How well do first-principles methods describe NdCuO2 (R-3m)?

Band gap
- calculated, PBE: 0.51 eV
- lab: 3.14 eV (optical gap, powder)